{"formula": "MoYN₃", "sg": "Ama2, #40", "xc": "HSE06 hybrid DFT", "remark": "doubtful", "effective mass of electrons [m₀]": 0.69}
{"formula": "C₂₈H₁₈N₂O₂", "sg": "P2₁/c, #14", "xc": "MACE-MPA-0+D3(BJ) (machine-learned potential)", "remark": "doubtful: it relaxed to a cell whose proportions differ from the given one's by over 8%; without LO-TO splitting", "highest optical phonon frequency at Γ [cm^-1]": 3353, "experimental value": "highest zone-centre phonon 3376 cm⁻¹ (powder, infrared absorption in KBr)"}
{"formula": "NbTi₇S₈", "sg": "P6̄m2, #187", "xc": "PET-MAD-S 1.6 (machine-learned potential)", "lowest optical phonon frequency at Γ (imaginary shown as negative) [cm^-1]": 149.2}
{"formula": "Ti₂LaBaN₅", "sg": "P4/mmm, #123", "case": "under uniaxial strain of +1.5% in the [001] direction", "xc": "DFT (PBEsol)", "density of electronic states g(E) within roughly 0.2 eV on either side of the Fermi level [states/eV per atom]": 0.600, "strain energy per atom [meV per atom]": 1.504, "uniaxial stress σ (positive in tension) [GPa]": 2.717}
{"formula": "Ga₂Mn₃Ni₃", "sg": "Pmmm, #47", "case": "lattice parameters set to Ni₃Zn₃Ga₂ values", "xc": "DFT (PBEsol)", "mean nearest-neighbour distance [Å]": 2.535, "average nearest-neighbor distance at the 12-coordinate Mn site [Å]": 2.598}
{"formula": "Cu₂SrO₃", "sg": "Cmmm, #65", "xc": "BEEF-vdW", "theoretical energy gap [eV]": 0.00}
{"formula": "C₇H₈N₄S", "sg": "P2₁, #4", "case": "P = 2 GPa", "xc": "RS-DDH", "theoretical lowest direct band-gap energy E_dir [eV]": 4.676}
{"formula": "Ga₃CuSc₂", "sg": "P3m1, #156", "xc": "N12", "V/N [Å³ per atom]": 16.7}